[PBE+D3(BJ)] beta-Br8Nb3, 2D slab, 1-layer slab: cleavage energy = 0.4 J m⁻²
[DFT-r2SCAN] MgCu2-type Al2Sr, V_Al^×, 48-atom supercell: mean radial shift ⟨Δr⟩ of the defect's first neighbours (negative if inward) = 0.116 Å, maximum host-atom displacement Δr_max = 0.136 Å
[DFT-PBE] bcc W, Nb_W, with 6.25% niobium (remark: doubtful: the k-mesh, or the interpolation on it, may be too coarse): DOS within ~0.4 eV of EF = 0.445 states/eV per atom
[DFT-PBEsol] (100) AsBaFe2P surface [I4mm, #107], 3.8 Å thick: DOS within ~0.2 eV of EF = 0.781 states/eV per atom, degree of spin polarisation around EF = -50.80 %, highest spin moment of any atom = 2.072 Bohr magnetons
[r2SCAN+D3(BJ)] ordered AlSe0.75S0.25 [P3m1, #156], biaxially strained by +3% in the (0001) plane: calculated largest energy gap near the Fermi level = 1.361 eV, calculated energy gap between occupied and unoccupied states = 1.361 eV
[PBE+rVV10L] GaIn2Te4 [P3m1, #156]: DOS within ~0.2 eV of EF = 0.468 states/eV per atom
[rSCAN] ZrSeTe [P3m1], neutral Se interstitial, 27-atom cell: DOS within ~0.4 eV of EF = 0.324 states/eV per atom
[DFT-r2SCAN] (100) C2MoTa surface [Imm2, #44], 5.9 Å thick (remark: doubtful: it includes the strain energy of another functional's geometry): surface energy per unit area = 3.0 J m⁻²
[DFT-PBEsol] (001) Co2Fe2Mn surface [Immm, #71], 12.3 Å thick (remark: doubtful): surface energy per unit area = 3.0 J m⁻²
[SevenNet-0 (machine-learned potential)] B2CoMn [Pmc2_1, #26]: ΔE_mix vs. Pnma CoB and Pnma MnB = 19.26 meV/atom
[PET-OMat-S+D3(BJ) (machine-learned potential)] Ga3In3Se2Te4 [Cm, #8]: bulk elastic modulus = 22 GPa
[DFT-PBEsol] CaZrCo4Si4 [C2/m], neutral Co vacancy (site 1 of 2), 30-atom cell: mean radial shift ⟨Δr⟩ of the defect's first neighbours (negative if inward) = -0.191 Å, maximum host-atom displacement Δr_max = 0.248 Å
[revPBE] (11-20) AlMoNb surface [P3m1, #156], 11.3 Å thick (remark: doubtful: it includes the strain energy of another functional's geometry): surface energy per unit area = 2.1 J m⁻²
[DFT-PBE] Mg2N6Si3Zn [P31m, #157]: Hill shear modulus = 85.72 GPa, Hill Young's modulus EH = 216.8 GPa, highest zone-center phonon frequency of the computed cell = 1014 cm^-1, ΔE_mix vs. P3m1 ZnSiN2 and P3m1 MgSiN2 = -7.672 meV/atom
[DFT-r2SCAN] C2Hf5N3 [C2/m, #12], O_C, substitution level 1/6: cell length a = 5.603 Å, unit-cell parameter b = 3.236 Å, unit cell dimension c = 13.28 Å, mean distance between the dopant and its 6 nearest neighbours = 2.367 Å, relative change in volume per atom = -0.422 %
[HSE03] (010) O7Sc2SiTi surface [Cm, #8], 8.7 Å thick: CBM depth below vacuum = 1.9 eV
[DFT-PBEsol] AgCu3 [P4/mmm, #123], Au_Cu (site 1 of 2), 8.33% Au-doped, under -2% (001) epitaxial strain: cell length a = 3.632 Å, unit cell dimension c = 3.902 Å, mean distance between the dopant and its 12 nearest neighbours = 2.679 Å, relative change in volume per atom = 2.579 %
[revPBE+D3] Bi2Sb2Se3Te3 [C2/m, #12] (remark: doubtful: it includes the strain energy of another functional's geometry): ΔEf = -0.3 eV per atom
[DFT-r2SCAN] CaGaGeH [P3m1, #156], V_H^×, 36-atom supercell: mean radial shift ⟨Δr⟩ of the defect's first neighbours (negative if inward) = -0.144 Å, maximum host-atom displacement Δr_max = 0.144 Å
[PET-OMat-S (machine-learned potential)] 3R-CaSi2, Ni_Si, (0001)-oriented, in-plane biaxial strain of -1.2%, 1 of 32 sites doped: ΔE_sub = 1.1 eV
[DFT-PBEsol] ε-Ti2N [P42/mnm]: DOS within ~0.4 eV of EF = 0.505 states/eV per atom
[WC] CaF2 [I4/mmm, #139], V_F^×, 24-atom supercell at +1% equibiaxial strain parallel to (001), Ca-rich growth conditions (remark: doubtful: it includes the strain energy of another functional's geometry): formation enthalpy = 0.7 eV
[rev-vdW-DF2] orthorhombic GeSe: cell length a = 10.98 Å, unit-cell parameter b = 3.885 Å, unit cell dimension c = 4.388 Å, ρ = 5.381 g/cm3, average nearest-neighbor distance = 2.589 Å, avg. interlayer spacing = 5.488 Å; vs experiment: a = 10.818, b = 3.833, c = 4.388 Å (powder XRD, on the paper's own axes), density 5.52 g/cm³ (orthorhombic)
[optB86b-vdW] (11-20) CdSnTe2 surface [R-3m, #166], 8.9 Å thick: CBM depth below vacuum = 4.4 eV
[DFT-PBEsol] InSb, (110) film, about 9 Å thick: E_vac − E_VBM = 4.5 eV
[rev-vdW-DF2] CGePbTe [P3m1, #156], 2D slab, number of layers: 2: average nearest-neighbor distance = 2.289 Å, geometric thickness (center to center of the outermost atoms) = 14.85 Å, avg. interlayer spacing = 9.131 Å
[MACE-MPA-0 (machine-learned potential)] (10-10) wurtzite OZn surface, 11.2 Å thick: surface energy per unit area = 0.9 J m⁻²
[DFT-r2SCAN] RuNiAl3 [I4mm], (110) surface, 8.7 Å film: E_vac − EF = 4.6 eV
[DFT-PBEsol] hexagonal BaCl2: cell length a = 7.991 Å, unit cell dimension c = 4.587 Å, ρ = 4.089 g/cm3, average nearest-neighbor distance = 3.113 Å, shortest nearest-neighbor distance = 3.020 Å; vs experiment: a = 8.113, c = 4.675 Å (hexagonal); BaCl2 (Pnma): density 3.9 g/cm³ (given as relative density)
[DFT-PBEsol] CrMoN4W2 [P-3m1, #164], Ni_Cr, substitution level 1/4: DOS within ~0.4 eV of EF = 0.477 states/eV per atom, degree of spin polarisation around EF = 5.45 %, net spin magnetisation per cell = 4.07 Bohr magnetons, highest spin moment of any atom = 1.126 Bohr magnetons
[DFT-PBEsol] LaO4Ta [C2/m, #12]: average distance d_avg from La to the 6 nearest atoms = 2.405 Å
[TPSS] ordered TiSi0.5Ge0.5 [Cmmm, #65], Nb_Ti, with 25% niobium: DOS within ~0.4 eV of EF = 0.578 states/eV per atom